DFT results

At the HSE06 level, tetragonal HgLi2SnTe4 (I-42m, #121) shows a computed band gap of 1.24 eV.

According to the Boltzmann equation for a metal (r2SCAN, scaled by Ziman's formula, with PBEsol's spin-orbit correction), Ti5Re4Al (R-3m) (spin-orbit: if heavy) has a r2SCAN Ziman electron-phonon resistivity at 77 K, SOC-corrected where applicable of 10.27 uOhm cm.

At the r2SCANh level, rhombohedral La6O12W (R-3, #148) shows a computed band gap of 4.44 eV.

According to G0W0 with spin-orbit coupling, monoclinic PZT 60/40 (Cm, #8) has a computed band gap of 4.01 eV.

At the r2SCAN+rVV10 level, tetragonal Ba2S4Ta (I4/mmm, #139) shows a density of 5.39 g/cm^3, a formation energy with respect to competing phases of 29 meV/atom, a cohesive energy (E_coh) of 5.53 eV atom⁻¹ and a density of states at the Fermi level of 0.28 per eV per atom.

According to r2SCAN, tetragonal gadolinium molybdate (remark: the magnetic order is undecided) has a net spin moment of 0.00 μ_B/atom.

According to r2SCAN, trigonal GeMn2O6 (P-31m, #162) has an elastic shear modulus of 150 GPa and an elastic modulus of 377 GPa.

At the r2SCAN+D4 level, tetragonal Hf3Se2 (I4/mmm, #139) shows a computed band gap of 0.00 eV.

According to r2SCAN, cubic Cu2GaHf (Fm-3m, #225) has a volume per atom of 14.5 Å3/atom.

At the r2SCAN level, orthorhombic TiV3 (Cmmm, #65) shows a net spin moment of 0.00 μ_B/atom.

According to r2SCAN, monoclinic BaMo2O12P2 (P2_1/c, #14) has a bulk elastic modulus of 63 GPa.

According to r2SCAN, SrAlSiN3 (P21) has an elastic shear modulus of 102 GPa and an elastic modulus of 255 GPa.

At the r2SCAN level, tetragonal HfMoP (P4/nmm, #129) shows an elastic shear modulus of 82 GPa and an elastic modulus of 209 GPa.

According to r2SCAN with the gap of HSE06, with independent particles, monoclinic Ga3InO6 (Cm, #8) has a k_film(193 nm) of 0.33 and a film n at 193 nm of 2.10.

At the r2SCAN level, RbInW2O8 (P-3m1) shows a volume per atom of 18.9 Å3/atom. In the lab, it shows a volume of 18.70 Å³/atom (diffraction).

According to r2SCAN, orthorhombic Mg3Nb2O8 (Cmce, #64) has a computed band gap of 4.99 eV.

At the r2SCAN level, tetragonal yttrium orthovanadate (I4_1/amd, #141) shows a κL along the highest-κ direction at room temperature (r2SCAN, BTE) of 11.46 W/m-K.

At the HSE06 level, rhombohedral ErOSi (R-3m, #166) (remark: without spin-orbit coupling) shows a HSE06 Fermi surface complexity factor for electrons of 5.4, a HSE06 electron effective mass along the lightest direction of 0.77 mₑ, a HSE06 conduction-band effective mass in the heavy-mass direction of 1.78 mₑ, a smallest HSE06 direct gap between the first and second conduction bands near the band edge of 0.57 eV, an assured electron complexity factor (HSE06) of 4.7 and an assured HSE06 electron DOS effective mass of 1.58 mₑ.

According to r2SCAN, monoclinic B2Ni5 (C2/c, #15) has a net spin moment of 0.00 μ_B/atom.

According to r2SCAN, the (100) facet of orthorhombic B4Rh8Zn5 (Cmmm, #65) has a specific surface energy of 1.78 J m-2.

According to r2SCAN+rVV10, the (102) facet of tetragonal CdMg2Se4Zn (I-42m, #121) has an ionization potential of 6.24 eV.

According to r2SCAN+rVV10, trigonal Ge5Te6 (P-3m1, #164) has an elastic shear modulus of 12 GPa and an elastic modulus of 33 GPa.

According to r2SCAN, orthorhombic NSc2Zn (Cmcm, #63) has a phonon contribution to the resistivity at room temperature along the best-conducting axis of 18.11 uOhm cm.

According to r2SCAN, hexagonal vanadium digermanide (P6_222, #180) has an elastic shear modulus of 114 GPa and an elastic modulus of 271 GPa.

At the r2SCAN+rVV10 level, the (110) facet of cubic La3MgO (Pm-3m, #221) shows an electron work function of 2.80 eV.

At the r2SCAN+rVV10 level, tetragonal AsGa2Ta5 (I4/mcm, #140) shows a net spin moment of 0.00 μ_B/atom.

At the r2SCAN level, monoclinic Al3N5Ra3 (C2/c, #15) shows a density of 6.98 g/cm^3, a formation energy with respect to competing phases of 10 meV/atom and a cohesive energy (E_coh) of 4.63 eV atom⁻¹.

According to r2SCAN, orthorhombic Ca3In2O6 (Pbam, #55) has a volume per atom of 13.2 Å3/atom.

According to r2SCAN+rVV10, trigonal CoTe2Tl (P-3m1, #164) has a density of 8.56 g/cm^3, a formation energy with respect to competing phases of 59 meV/atom, a cohesive energy (E_coh) of 3.26 eV atom⁻¹ and a density of states at the Fermi level of 0.29 per eV per atom.

According to r2SCAN, the (111) surface of A15 Mo3Ga (Pm-3n) has an electron work function of 4.11 eV.

At the G₀W₀@r2SCAN (with r2SCAN's spin-orbit coupling added) level, tetragonal zinc indium selenide (I-4, #82) shows a computed smallest direct gap from G0W0 with spin-orbit coupling of 2.09 eV and a computed Eg,dir − Eg (G0W0+SOC) of 0.00 eV.

At the r2SCAN level, cubic NaSr3 (Pm-3m, #221) shows a density of 2.26 g/cm^3, a formation energy with respect to competing phases of 53 meV/atom, a cohesive energy (E_coh) of 1.57 eV atom⁻¹ and a density of states at the Fermi level of 0.95 per eV per atom.